Simulation summary

Crystal & Symmetry & Case & measured & Theory & Remark & ω$_{max}$(Γ) [cm⁻¹] \\
\hline
lutetium fluoride & P-3m1 & +1.2% equibiaxial strain in (0001) & unstrained LuF3 (Pnma): highest zone-centre phonon = 528 cm⁻¹ (295 K, polarized Raman) & PBE & without LO-TO splitting & 433 \\
Sc2InN3 & P-3m1 & - & - & r2SCAN & without LO-TO splitting & 649 \\
TaNb$_3$VN$_5$ & R3m & - & - & PET-MAD-S 1.6 (machine-learned potential) & without LO-TO splitting & 604 \\
Pb$_6$SSe$_2$Te$_3$ & P3m1 & - & - & PET-OMat-S (machine-learned potential) & doubtful: it relaxed to a cell whose proportions differ from the given one's by over 8%; without LO-TO splitting & 188 \\
Mo$_2$SSe$_3$ & - & two-dimensional structure & - & SevenNet-0 (machine-learned potential) & without LO-TO splitting & 385 \\
2H-silver & - & - & - & PET-OMat-S (machine-learned potential) & without LO-TO splitting & 158 \\
wurtzite zinc oxide & P6$_3$mc & uniaxially strained by +1.6% along [1-100], zero transverse strain & ZnO (P63mc): highest zone-centre phonon = 552 cm⁻¹ (the silent B1 mode, at 10 K, by inelastic neutron scattering, on a single crystal) & Tersoff (force field) & without LO-TO splitting & 668 \\
MnPtPdNi & Pmmm & - & - & PBEsol & without LO-TO splitting & 252 \\
CdZnSSe & P3m1 & +1% equibiaxial strain in (0001) & - & Stillinger-Weber (force field) & without LO-TO splitting & 418 \\
NbAl2 & I4/mmm & at 3 GPa & - & PBEsol & without LO-TO splitting & 340 \\
InGaSTe2 & - & sheet, on the lattice of InSbSTe2 & - & PET-OMAD-S (machine-learned potential) & without LO-TO splitting & 210 \\
InGaNAs & P3m1 & - & - & MACE-MPA-0 (machine-learned potential) & without LO-TO splitting & 544 \\
Cu$_6$Cl$_5$I & Cmmm & - & - & PET-OMat-S (machine-learned potential) & without LO-TO splitting & 225 \\
GeSi$_7$ & Pmm2 & strained +1.5% in shear between [100] and [010] & - & r2SCAN & without LO-TO splitting & 510 \\
Pb4SeSTe2 & P4/mmm & - & - & PET-OMAD-S (machine-learned potential) & without LO-TO splitting & 100 \\
rhombohedral barium titanate & R3m & - & highest zone-centre phonon = 522 cm⁻¹ (single crystal, Raman scattering) & PBE & without LO-TO splitting & 539 \\